- HfTiCrIr (space group I4/mmm): WC (remark: doubtful: it includes the strain energy of another functional's geometry) Hf2CrIr–Ti2CrIr mixing energy (P4/mmm endmembers as reference) 44.15 meV per atom
- Ag4Au3Mg2 (space group C2/m): DFT-r2SCAN atomic volume 17.3 Å³ per atom
- Pd2W (space group I4/mmm), neutral Pd vacancy, Pd-rich environment, 27 atoms per supercell: DFT-r2SCAN E_f 2.18 eV
- MnTiZr2S6 (space group R3), neutral S vacancy (site 2 of 2), 30-atom supercell: DFT-r2SCAN near-Fermi-level density of states (DOS, window half-width ≈ 0.4 eV) 0.450 states/eV per atom, spin polarisation of the electronic states near the Fermi level -19.47 %, net spin magnetic moment per cell 11.24 μB, maximum spin magnetic moment on a single atom 4.076 μB
- Sn2Mg2GeO8 (100) (space group C2/m), thickness t = 15.0 Å: rev-vdW-DF2 (remark: doubtful: it includes the strain energy of another functional's geometry) surface energy per unit area 1.00 J/m²
- GaAlNP (space group P-4m2), C substituting for N, 1 in 8: DFT-PBEsol substitutional energy 2.39 eV
- Zn3NbTi2 (space group P4/mmm), Ta at the Ti position, 1 out of 8: DFT-PBEsol near-Fermi-level density of states (DOS, window half-width ≈ 0.4 eV) 0.804 states/eV per atom
- NiPt2Fe5 (space group Pbam): BEEF-vdW near-Fermi-level density of states (DOS, window half-width ≈ 0.4 eV) 0.886 states/eV per atom, spin polarisation of the electronic states near the Fermi level -50.99 %, maximum spin magnetic moment on a single atom 2.793 μB
- SnGaTi4 (space group P-6m2), Al at the Ga position, 1 out of 6: DFT-r2SCAN near-Fermi-level density of states (DOS, window half-width ≈ 0.4 eV) 0.881 states/eV per atom
- Zn2Ta (space group P63/mmc), In at the Zn position (6-fold site), 1 out of 24: r²SCAN+SOC (remark: doubtful: it includes the strain energy of another functional's geometry) substitutional energy 0.52 eV
- Ba4MgIn (space group P4/mmm), neutral Mg-on-Ba antisite (13-fold site), 24-atom cell, from the pure elements: WC (remark: doubtful: it includes the strain energy of another functional's geometry) E_f 1.35 eV
- In5Pt11 (space group P2/m), neutral Pt vacancy (site 6 of 7), 32-atom supercell: r²SCAN+SOC near-Fermi-level density of states (DOS, window half-width ≈ 0.4 eV) 0.407 states/eV per atom
- Pb2HgSr4 (11-20) (space group R-3m), thickness t = 8.5 Å: DFT-r2SCAN average nearest-neighbour interatomic distance 3.418 Å, extent of the slab's atomic coordinates along the surface normal 5.761 Å, minimum interatomic distance 3.362 Å
- Zn4TaZr5 (space group P4/mmm), neutral Zn vacancy (next to 1 Ta, 5 Zn and 8 Zr), 40-site supercell, all Δμ = 0 relative to the elemental phases: DFT-r2SCAN E_f 1.76 eV
- BiSn4Te5 (space group I4/m), Se at the Te position (next to 1 Bi and 5 Sn), 1 out of 15: PET-OMAD-S (machine-learned potential) substitutional energy -0.19 eV
- K2HOCl (100) (space group P21/m), thickness t = 12.1 Å: HISS E_vac − E_VBM 6.25 eV
- SnZn2Sc2 (space group P4/mbm), neutral Sn vacancy, 30-site supercell, all Δμ = 0 relative to the elemental phases: DFT (LDA) (remark: doubtful: it includes the strain energy of another functional's geometry) E_f 2.80 eV
- HfSiC2 (space group P63mc), Al substituting for Si (site 1 of 2), 8.33% Al: TASK (remark: doubtful: the k-mesh, or the interpolation on it, may be too coarse) net spin magnetic moment per cell 0.382 μB, maximum spin magnetic moment on a single atom 0.030 μB
- beta-indium monoselenide, Te at the In position, 1 out of 16: r²SCAN+D3(BJ) net spin magnetic moment per cell 1 μB, maximum spin magnetic moment on a single atom 0.323 μB
- Hf8FeCoZn2 (space group I4/mmm): DFT-PBEsol near-Fermi-level density of states (DOS, window half-width ≈ 0.4 eV) 0.755 states/eV per atom, spin polarisation of the electronic states near the Fermi level -4.95 %, arithmetic mean of the Voigt and Reuss shear moduli 59.65 GPa, E_VRH 155.3 GPa, maximum zone-centre vibrational frequency of the computational cell 180.0 1/cm, maximum spin magnetic moment on a single atom 0.735 μB
- Ga3Cu8Ca3 (space group P-1), neutral Cu vacancy (next to 3 Ca, 3 Cu and 4 Ga), 28-site supercell, all Δμ = 0 relative to the elemental phases: DFT-PBEsol E_f 0.77 eV
- CaGeO3 wollastonite (space group P-1): DFT-PBEsol enthalpy of formation -2.38 eV per atom [measured: formation enthalpy = -1280 kJ/mol (298 K, thermochemical tables)]
- Pt2B (space group P63/mmc): DFT-HSE06 near-Fermi-level density of states (DOS, window half-width ≈ 0.4 eV) 0.395 states/eV per atom
- Zn2Hg3Te5 (space group I-4m2): rMS-RPBEl calculated bandgap energy 0.00 eV